With HSE06@PBE, we obtain for 4H-SiC in P6<sub>3</sub>mc ((0001)-plane biaxial strain: -1.5%) a calculated energy band gap of 3.08 eV. As measured, unstrained SiC (4H, P63mc) has a band gap of 3.26 eV (below 5 K). With PBE0, we obtain for LaScB<sub>2</sub>S<sub>6</sub> in R-3 a calculated energy band gap of 3.71 eV. With HSE06 hybrid DFT, we obtain for Li2AgCl3 in Immm (+0.8% biaxial strain in the (100) plane) a calculated energy band gap of 4.17 eV. With GGA-PBEsol, we obtain for Cd3SeTe2 in P3m1 a calculated energy band gap of 0.26 eV. Calculations on SnSe in P6<sub>3</sub>mc with DFT-LDA yield a calculated energy band gap of 0.49 eV. As measured, SnSe (Pnma) has a band gap of 0.9 eV (approximate). Calculations on Cs<sub>2</sub>HgBr<sub>4</sub> in P2<sub>1</sub> (cell parameters taken from Cs<sub>2</sub>HgI<sub>4</sub>) with HSE06@PBE yield a calculated energy band gap of 3.94 eV. Calculations on Sr<sub>3</sub>HfTiO<sub>7</sub> in I4mm with GGA-PBEsol yield a calculated energy band gap of 1.84 eV. Calculations on HfZrSe4 in I-4m2 (-1.5% uniaxial strain along [001]) with HSEsol (remark: doubtful: the step to a band edge, which was taken from another method's bands, may not hold here) yield a calculated energy band gap of 0.40 eV. Calculations on Cs<sub>3</sub>Bi in Fm-3m (pressure: 2 GPa) with r²SCAN+SOC yield a calculated energy band gap of 0.83 eV. In the lab, Cs3Bi (phase not stated) at ambient pressure shows a band gap of 0.5 eV. Calculations on cotunnite (PbCl2) in Pnma (+0.75% biaxial strain in the (010) plane) with PBE0@PBE yield a calculated energy band gap of 5.52 eV. In the lab, PbCl2 (Pnma) shows a band gap of 4.86 eV (probably a direct gap, at an unstated temperature, from optical spectra, on microcrystals embedded in NaCl). Calculations on MgZn<sub>5</sub>O<sub>6</sub> in P3m1 ((10-10)-plane biaxial strain: +3%) with HSE06@PBE yield a calculated energy band gap of 2.61 eV. Calculations on PbHfN<sub>2</sub> in P3m1 with HSE06 hybrid DFT yield a calculated energy band gap of 1.75 eV.